First-principles data

Within BEEF-vdW, ordered Sr0.2Ba0.8O (C2/m, #12) (remark: doubtful: it includes the strain energy of another functional's geometry) is found to have an energy of formation of -2.69 eV per atom.
Within PET-OMat-S (machine-learned potential), Ga2Sc2YN5 (I4/mmm, #139) is found to have a volume of 11.8 Å³ per atom.
Zn3Ni2V (P4/mmm, #123) (lattice parameters set to NbNi2Zn3 values) was studied in r2SCAN, where its theoretical band gap equals 0.00 eV.
PdMn (P4/mmm, #123) (under uniaxial strain of -0.75% in the [001] direction) was studied in optB86b-vdW, where its net moment equals 0.00 μB per atom.
Within MACE-MPA-0 (machine-learned potential), Ni3Pt4Ru (I4/mmm, #139) (remark: without LO-TO splitting) is found to have a top optical phonon of 215 cm⁻¹.
Within PET-OMat-S (machine-learned potential), Cu3Ag2 (R-3m, #166) is found to have an elastic constant C44 of 26.92 GPa, a Poisson's ratio (Hill average) of 0.375, a longitudinal speed of sound in a polycrystal of 4.071 km/s, a transverse speed of sound in a polycrystal of 1.820 km/s and an elastic Debye temperature of 251.3 K.
Within PBEsol, CoW8 (I4/mmm, #139) is found to have a volume of 15.2 Å³ per atom.
Within r2SCAN, Hg3S2Se (P-4m2, #115) (P-4m2 chemical order, 44% hetero-pairs) is found to have an energy relative to the P-4m2 order with 22% unlike pairs of 0.709 meV/atom.
C4H10Br2CuN10 (P-1, #2) (at 4 gigapascals) was studied in rVV10, where its volume equals 9.4 Å³ per atom. Measurements on C4H10Br2CuN10 (P-1) at ambient pressure find a volume of 11.06 Å³/atom (295 K, diffraction).
Within PBEsol, BaSrCaPbSe4 (P-1) (P-1 order) (remark: doubtful: it relaxed to a cell whose proportions differ from the given one's by over 8%) is found to have an energy of formation of -1.66 eV per atom.
ordered Nb0.5Ta0.5S1.75Te0.25 (Pm, #6) was studied in HSE06+D3(BJ), where its energy of formation equals -1.17 eV per atom.
Ti2Si2O7 (C2/m, #12) was studied in MS-B86bl, where its net moment equals 0.18 μB per atom.
Within r2SCAN, ordered Mg0.5Cd0.5MoO4 (P2, #3) (lattice parameters set to MgZnMo2O8 values) is found to have a mean distance to the nearest neighbour of 1.852 Å and a mean distance from the Cd site to its 6 nearest neighbours of 2.197 Å.
Within HSE06, 15R-ZnS (R3m, #160) (under uniaxial strain of +1.5% in the [0001] direction) is found to have a mean transverse strain of -0.358 %.
Within PBEsol, UPAs (P4/nmm, #129) (remark: without LO-TO splitting) is found to have a top optical phonon of 304 cm⁻¹.
Within PET-OMat-S (machine-learned potential), CuSrO6I (P-31c, #163) ((0001) biaxial strain, ε = -3%) is found to have a volume of 13.7 Å³ per atom.
AlRhRuTi (F-43m, #216) was studied in PBEsol, where its bulk modulus equals 228 GPa.
Pt2Si3 (P63/mmc, #194) was studied in PBEsol (remark: doubtful: two programs disagree under PBEsol), where its refractive index at 193 nm equals 2.117.
FeTiB2 (P21/c, #14) was studied in PET-OMat-S (machine-learned potential), where its energy of formation equals -0.59 eV per atom.
Within optPBE-vdW, MoTa2Te3S3 (Cm, #8) is found to have an energy of formation of -0.69 eV per atom.
AuCr3 (Pm-3n, #223) was studied in HSE06, where its density of states within about 0.2 eV of the Fermi level equals 0.695 states/eV per atom.
A15 AlNb3 (under uniaxial strain of -0.5% in the [001] direction) was studied in HSE06, where its theoretical band gap equals 0.00 eV. Experimentally, unstrained AlNb3 (Pm-3n) has a band gap of 0 eV (a metal, no gap).
U3O8 (P-62m, #189) (Amm2 starting geometry) was studied in MACE-MPA-0 (machine-learned potential), where its energy of formation equals -3.39 eV per atom. Measurements on U3O8 (orthorhombic, Amm2) find a formation enthalpy of -3574.8 kJ/mol (298 K).
Pt4Cr (I4/m, #87) (lattice parameters set to CrRh4 values) was studied in PBEsol+SOC, where its density of states within about 0.2 eV of the Fermi level equals 1.068 states/eV per atom.
Ba4AsTe3 (Pm-3m, #221) was studied in PET-MAD-S 1.6 (machine-learned potential), where its shear modulus (Hill average) equals 19.22 GPa, its Young's modulus (Hill average) equals 48.26 GPa, its elastic constant C11 equals 76.87 GPa, its elastic constant C12 equals 10.92 GPa, its elastic constant C44 equals 13.18 GPa and its Poisson's ratio (Hill average) equals 0.256.
MoTa7 (I4/mmm, #139) ((001) biaxial strain, ε = +1.5%) was studied in PBEsol, where its density of states within about 0.2 eV of the Fermi level equals 1.177 states/eV per atom and its mean in-plane stress, positive in tension equals 3.667 GPa.
Within PBEsol, GaZnCo2Pt2Hf2 (P-4m2, #115) (under uniaxial strain of +1.5% in the [110] direction) is found to have a net moment of 0.25 μB per atom.
δ-WC was studied in HSE06, where its density of states within about 0.2 eV of the Fermi level equals 0.088 states/eV per atom.
MgTiFe4 (F-43m) was studied in r²SCAN+rVV10 (remark: doubtful), where its volume equals 13.5 Å³ per atom.
Ni2Co3 (P4/mmm, #123) ((110) biaxial strain, ε = +1.5%) was studied in HSE06, where its theoretical band gap equals 0.00 eV.
Within MACE-MPA-0 (machine-learned potential), ScAl2Ga6 (P6/mmm) (remark: doubtful: it relaxed to a cell whose proportions differ from the given one's by over 8%) is found to have a bulk modulus of 64 GPa.
Within HSE06, ordered Hg0.75Cd0.25S (Amm2, #38) is found to have a theoretical band gap of 0.81 eV.